PET-OMat-S (machine-learned potential) run on TiNb2MoCo8 in P-4m2, +1% biaxial strain in the (100) plane finished: energy difference ΔE with respect to the unstrained lattice = 2.933 meV per atom, average in-plane stress (σ_xx + σ_yy)/2 (tensile > 0) = 3.682 GPa
DFT (PBE) run on Y3CCl5 in P-62m (remark: doubtful) finished: hole effective mass (harmonic mean over directions) = 0.403 m₀
revPBE run on CdPbSSe in P3m1 finished: conduction-band effective mass = 0.29 m₀
PET-OMAD-S (machine-learned potential) run on body-centered cubic Mo, +1.2% uniaxial strain along [111] finished: mean atomic volume = 15 Å3/atom [lab value: unstrained Mo (Im-3m): volume 15.58 Å³/atom (diffraction)]
BLYP run on SrCaTi2O6 in I-42m, -1.2% biaxial strain in the (001) plane finished: calculated band-gap energy = 2.3 eV
DFT (PBE) run on Ba2ZrTiO6 in Pmm2, at 9 GPa finished: mean atomic volume = 13 Å3/atom
DFT (PBEsol) run on ordered Hf0.25Ti0.75N in Cmmm, +2.25% shear strain between [100] and [010] finished: DOS near E_F (about ±0.2 eV) = 0.398 states/eV per atom, energy difference ΔE with respect to the unstrained lattice = 2.477 meV per atom, τ = 3.521 GPa
optB86b-vdW run on W3VS5Se3 in P3m1 finished: DOS near E_F (about ±0.4 eV) = 0.170 states/eV per atom, spin polarization ratio near the Fermi energy = -16.66 %, maximum atom-resolved spin moment = 0.685 μB
DFT (PBEsol) run on PbSiGe2 in R3m, -2% uniaxial strain along [1-100] finished: unit-cell parameter a = 4.108 Å, c lattice constant = 20.89 Å, crystallographic density D_x = 6.128 g/cm3, avg. NN distance r_NN = 2.471 Å, minimum distance from Ge to its nearest neighbors = 2.382 Å, longest Ge–X distance (X = first-shell neighbor) = 2.736 Å
DFT (PBEsol) run on AlB2-type NbB2 in P6/mmm finished: B_0 = 303 GPa
DFT (PBEsol) run on Hf2ZrSiS8 in Pmm2, at 4.5 GPa finished: unit-cell parameter a = 4.831 Å, cell parameter along the b axis = 7.102 Å, c lattice constant = 6.836 Å, crystallographic density D_x = 5.188 g/cm3, avg. NN distance r_NN = 2.343 Å, average of the 8 shortest interatomic distances from the Si site = 2.637 Å
PET-OMAD-S (machine-learned potential) run on Ti2TaNbN4 in P2/m, at 12 GPa finished: mean atomic volume = 10 Å3/atom
DFT (PBEsol) run on ZnAuCu in Imma (remark: doubtful: it includes the strain energy of another functional's geometry) finished: E_f = 0.1 eV atom⁻¹
hybrid DFT (HSE06) run on La2FeScO6 in P4/mmm, at 20 GPa finished: net magnetic moment μ = 0.2 μ_B/atom
revPBE+D3 run on Hg2Zn3SeTe4 in Imm2 finished: calculated band-gap energy = 0.6 eV
DFT (PBE) run on Nb5CN4 in R-3m, on the lattice of Hf5CN4 finished: avg. NN distance r_NN = 2.253 Å, average of the 6 shortest interatomic distances from the Nb site = 2.281 Å